## MgTl2CoF6 in Fm-3m
r2SCAN results
spin polarisation near the Fermi level: -100 %
largest spin moment on one atom: 2.694 μB

## K2IrO4 (0 0 1) surface in C2/m, 5.8 Å thin film
LDA results
remark: doubtful: the smearing may have much effect on the result
spin polarisation near the Fermi level: 82.11 %
largest spin moment on one atom: 0.386 μB

## Ti3CoZn2 in P4/mmm, Ni-on-Co substitution (Ni_Co), site fraction 1/4
r2SCAN results
spin polarisation near the Fermi level: 33.30 %

## Mg2ZrNi9 in R-3m, Hf-on-Zr substitution (Hf_Zr), site fraction 1/4
vdW-DF2 results
remark: doubtful
spin polarisation near the Fermi level: -4.13 %
net spin moment of the cell: 2.24 μB
largest spin moment on one atom: 0.070 μB

## Ti5Co3Al2 (1 1 0) surface in P4/mmm, 8.1 Å thin film
r2SCAN results
remark: doubtful
spin polarisation near the Fermi level: 23.49 %
largest spin moment on one atom: 1.461 μB

## orthorhombic perovskite YbVO3
PBEsol results
spin polarisation near the Fermi level: 55.72 %

## Ca6VO8 in I4/mmm
OFR2 results
spin polarisation near the Fermi level: 99.97 %
largest spin moment on one atom: 0.967 μB

## Heusler FeCo2Ge
r2SCAN+rVV10 results
remark: doubtful
spin polarisation near the Fermi level: 26.04 %

## TiAg8 in I4/mmm
r2SCAN results
spin polarisation near the Fermi level: 32.06 %
largest spin moment on one atom: 1.413 μB

## Ni2Cu (0 0 1) surface in I41/amd, 15.7 Å thin film
PBEsol results
remark: doubtful
spin polarisation near the Fermi level: -69.74 %

## WSnS4, Cr-on-Sn substitution (Cr_Sn) in a sheet, site fraction 1/6
HSEsol results
spin polarisation near the Fermi level: 16.24 %
net spin moment of the cell: 0.477 μB
largest spin moment on one atom: 2.630 μB

## In3TiSn2O6 in C2/m
r2SCAN results
remark: doubtful
spin polarisation near the Fermi level: -5.65 %

## alpha-iron disilicide, As-on-Si substitution (As_Si), site fraction 1/16
HSE06 results
spin polarisation near the Fermi level: -12.41 %
largest spin moment on one atom: 1.333 μB

## Sc5Co4Ga in P4/mmm
rev-vdW-DF2 results
remark: doubtful
spin polarisation near the Fermi level: 22.02 %

## ZrNiInSe3 in Cmcm, Mn substituting for Ni, 1 in 6
r2SCAN results
remark: doubtful
spin polarisation near the Fermi level: 12.05 %
net spin moment of the cell: 5.041 μB
largest spin moment on one atom: 4.076 μB

## Ca2Cr3O8 in C2/m, neutral O vacancy (site 2 of 3), 26-atom cell
r2SCAN results
spin polarisation near the Fermi level: 100 %
net spin moment of the cell: 14 μB
largest spin moment on one atom: 2.136 μB

## Sr4RuMnO8 in Cmmm, S-on-O substitution (S_O) (next to 1 Mn), site fraction 1/16
PBEsol results
remark: not the ground state; doubtful
spin polarisation near the Fermi level: -48.13 %

## Ba3CaRh2O9 in P-3m1, Ni-on-Rh substitution (Ni_Rh), site fraction 1/4
PBEsol results
spin polarisation near the Fermi level: -15.11 %

## MoVSn2S8 in P3m1
LDA results
remark: doubtful: the average over energy may be far from the value at the Fermi level itself, and can even change the other way
spin polarisation near the Fermi level: -12.10 %

## Er3GaO in Pm-3m
r2SCAN-L results
spin polarisation near the Fermi level: -76.37 %
largest spin moment on one atom: 2.495 μB

## MnPd2In (1 1 0) surface in Fm-3m, 6.7 Å thin film
PBEsol results
remark: doubtful
spin polarisation near the Fermi level: -26.44 %

## V5S8 in C2/m
r2SCAN results
spin polarisation near the Fermi level: 69.69 %
largest spin moment on one atom: 1.929 μB
experiment: ordered moment = 1.5 μB (for V, neutron diffraction)

## TaVPd6 in P4/mmm, Mo-on-vanadium substitution (Mo_V), site fraction 1/4
PBEsol results
remark: doubtful: the average over energy may be far from the value at the Fermi level itself, and can even change the other way
spin polarisation near the Fermi level: 72.31 %

## Ti2TaCo8Al in Pmm2, Zr-on-Ti substitution (Zr_Ti) (next to 2 Al, 12 Co and 2 Ti), site fraction 1/4
PBEsol results
remark: doubtful: two programs disagree under PBEsol
spin polarisation near the Fermi level: -13.42 %
net spin moment of the cell: 4.649 μB